{"formula": "ordered Sn0.5Si0.25Ge0.25O2", "sg": "Immm, No. 71", "xc": "PBE", "E_f [eV atom⁻¹]": -1.79}
{"formula": "AgLi", "sg": "P4/mmm, No. 123", "xc": "LDA", "mean atomic volume [Å³ per atom]": 14.2, "expt.": "AgLi (Pm-3m): volume = 15.90 Å³/atom (diffraction)"}
{"formula": "ordered Cs0.5K0.5B3H3", "sg": "F-43m, No. 216", "xc": "PBE+D3(BJ)", "calculated VBM–CBM gap [eV]": 4.61}
{"formula": "GaInS3 (11-20)", "sg": "R3c, No. 161", "case": "slab thickness = 9.5 Å", "xc": "PBEsol+D3(BJ)", "electron affinity [eV]": 5.18}
{"formula": "Al4RhCo (11-20)", "sg": "R-3m, No. 166", "case": "slab thickness = 4.1 Å", "xc": "PBE", "work function φ [eV]": 4.31}
{"formula": "O'3-NiNaO2 (100)", "case": "slab thickness = 10.1 Å", "xc": "optB88-vdW", "net spin moment [Bohr magnetons per atom]": 0.25}
{"formula": "HgCd2S3", "sg": "P3m1, No. 156", "case": "neutral Hg antisite on the S site (Hg_S) (site 1 of 6), 36 atoms/cell", "xc": "PBEsol", "average outward displacement of the defect's nearest neighbors [Å]": 0.116, "max. displacement of host atoms [Å]": 1.335}
{"formula": "Nb2O5", "sg": "Pmmn", "case": "(010) surface, 19.3 Å film", "xc": "PBEsol", "electron affinity [eV]": 4.72, "expt.": "Nb2O5 (phase not stated): electron affinity = 4.25 eV"}
{"formula": "orthorhombic NiTiSi (001)", "case": "slab thickness = 3.5 Å", "xc": "LDA", "work function φ [eV]": 3.82}
{"formula": "CuBS2", "sg": "I-42d", "xc": "LDA", "remark": "doubtful: it includes the strain energy of another functional's geometry", "E_f [eV atom⁻¹]": -0.54}
{"formula": "AgCdIn", "sg": "Fmmm", "xc": "LDA", "DOS within ~0.2 eV of EF [states/eV per atom]": 0.310}
{"formula": "ordered AgI0.25Br0.75", "sg": "Pm-3m, No. 221", "xc": "PBEsol", "mass density [g/cc]": 6.938, "average nearest-neighbour interatomic distance [Å]": 2.880, "a-axis length [Å]": 5.759, "Br–neighbour distance averaged over the 6 closest atoms [Å]": 2.880, "I–neighbour distance averaged over the 6 closest atoms [Å]": 2.880}
{"formula": "PdNiGaAs", "sg": "Pmn21", "case": "(010) surface, 16.9 Å film", "xc": "LDA", "remark": "doubtful: it includes the strain energy of another functional's geometry", "surface energy per unit area [J m⁻²]": 1.76}
{"formula": "NbLi4KO5", "sg": "P-1, No. 2", "xc": "vdW-DF2", "remark": "doubtful: it includes the strain energy of another functional's geometry", "E_f [eV atom⁻¹]": -2.57}
{"formula": "Th2S3-type Ti2O3 (001)", "sg": "Pnma, No. 62", "case": "slab thickness = 12.3 Å", "xc": "PBE", "calculated VBM–CBM gap [eV]": 0.00, "expt.": "bulk Ti2O3 (corundum): band gap = 0.1 eV (approximate, low-temperature semiconducting phase)"}
{"formula": "ordered Sn0.5Ge0.5S0.5Se1.5", "sg": "Pm, No. 6", "xc": "PET-MAD-S 1.6+D3(BJ) (machine-learned potential)", "bulk modulus [GPa]": 38}
{"formula": "beta-GaS", "sg": "P63/mmc", "case": "Ge substituting for Ga, under -2.25% of biaxial strain in the (0001) plane, 1 in 16", "xc": "PBE+D3(BJ)", "a-axis length [Å]": 3.506, "unit-cell parameter c [Å]": 15.61, "average bond length at the dopant site (4 nearest neighbors) [Å]": 2.419, "change in cell volume per atom [%]": 0.041}
{"formula": "LaPd2In", "sg": "P63/mmc", "case": "(10-10) surface, 12.0 Å film", "xc": "r2SCAN", "work function φ [eV]": 3.24}
{"formula": "ScB2", "sg": "Cmmm, No. 65", "xc": "PBEsol", "a-axis length [Å]": 3.125, "cell length b [Å]": 5.415, "unit-cell parameter c [Å]": 3.484, "mass density [g/cc]": 3.751, "average nearest-neighbour interatomic distance [Å]": 2.039, "Sc–neighbour distance averaged over the 12 closest atoms [Å]": 2.508, "expt.": "ScB2 (hexagonal, P6/mmm): density = 3.67 g/cm³ (theoretical density)"}
{"formula": "AlGaO3 (11-20)", "sg": "R-3, No. 148", "case": "slab thickness = 7.3 Å", "xc": "PBEsol", "electron affinity [eV]": 4.71}
{"formula": "ordered Hg0.5Zn0.5Se0.5Te0.5", "sg": "R3m, No. 160", "xc": "PBE+D4", "remark": "doubtful: it includes the strain energy of another functional's geometry", "E_f [eV atom⁻¹]": -0.32}
{"formula": "PbGeCTe", "sg": "R3m, No. 160", "case": "ultrathin sheet, 3-layer", "xc": "rev-vdW-DF2", "remark": "doubtful", "work function φ [eV]": 3.52}
{"formula": "CdCl2-type CoCl2", "case": "ultrathin sheet, 2-layer", "xc": "HSE06", "calculated VBM–CBM gap [eV]": 4.19, "expt.": "CoCl2 (R-3m): band gap = 3.9 eV (film, 1 layer, scanning tunnelling spectroscopy at low temperature)"}
{"formula": "BiSbSe3", "sg": "R3m, No. 160", "case": "ultrathin sheet, layer count 1", "xc": "LDA", "remark": "doubtful", "electron affinity [eV]": 5.20}
{"formula": "Zr3TiO8", "sg": "I-42m", "case": "neutral Ti interstitial, 24-atom cell, from the pure elements", "xc": "PBE", "remark": "doubtful: it includes the strain energy of another functional's geometry", "E_form [eV]": 1.65}
{"formula": "Al2NP", "sg": "R-3m, No. 166", "xc": "r2SCAN", "a-axis length [Å]": 3.153, "unit-cell parameter c [Å]": 16.44}
{"formula": "AuSrSi3", "sg": "I4mm, No. 107", "case": "As-for-Si substitution (As_Si) (5-fold site), site fraction 1/15", "xc": "r²SCAN+D3(BJ)", "remark": "doubtful: it includes the strain energy of another functional's geometry", "substitutional energy [eV]": -0.08}
{"formula": "Si2CN4", "sg": "Aea2", "case": "(100) surface, 13.8 Å film", "xc": "PBE+D3", "electron affinity [eV]": 3.05}
{"formula": "ordered Ge1.5Si1.5N4", "sg": "P-6, No. 174", "case": "neutral Si antisite on the Ge site (Si_Ge), relative to the pure elements, supercell of 28 atoms", "xc": "MACE-MPA-0 (machine-learned potential)", "E_form [eV]": -2.40}
{"formula": "GaAl4As5", "sg": "R3m", "xc": "PBE", "mean atomic volume [Å³ per atom]": 23.6}
{"formula": "SnHfCdCuO6", "sg": "R3, No. 146", "xc": "HSE06", "maximum local spin moment [μ_B]": 0.673}
{"formula": "GaScMgO4 (11-20)", "sg": "R3m, No. 160", "case": "slab thickness = 4.9 Å", "xc": "LDA", "ionization energy [eV]": 5.89}